DFT results

* SrBaPBr (R3m, No. 160): HSE06 computed lowest direct bandgap 2.227 eV
* KRb4F5(100) surface (I4/m, No. 87), 8.8 Å thick film: HISS computed lowest direct bandgap 7.224 eV
* AgScTe2(11-20) surface (R3m, No. 160), 4.2 Å thick film: HSE06 computed lowest direct bandgap 2.377 eV
* Sn7CdO8 (Pmm2, No. 25), sheet, 1-layer: HSE06 computed lowest direct bandgap 2.308 eV
* MgCaSrP2, (110) film, roughly 8 angstroms thick, using the ordered phase's crystallographic axes, outermost calcium atoms replaced by barium: HSE06 computed lowest direct bandgap 1.217 eV
* cesium magnesium bromide (CsMgBr3) (P63/mmc, No. 194): evGW0@r2SCAN computed lowest direct bandgap 6.798 eV
* CuSrSF(100) surface (P4/nmm, No. 129), 13.6 Å thick film: HSE06 computed lowest direct bandgap 2.661 eV [measured: bulk CuSrSF (P4/nmm): band gap = 3.1 eV]
* Ba4As2O (I4mm), (100) surface, 5.1 Å film: N12-SX computed lowest direct bandgap 1.111 eV
* Ca2NF (Fd-3m): HSE06 computed lowest direct bandgap 3.012 eV
* Ga4InAsSb4(100) surface (Imm2, No. 44), 8.7 Å thick film: BEEF-vdW computed lowest direct bandgap 0.796 eV
* Li6S2Se(101) surface (I4/mmm, No. 139), 11.9 Å thick film: HSE06 computed lowest direct bandgap 4.346 eV
* Sn4GeTe5 (R-3m, No. 166): HISS (remark: doubtful) computed lowest direct bandgap 0.196 eV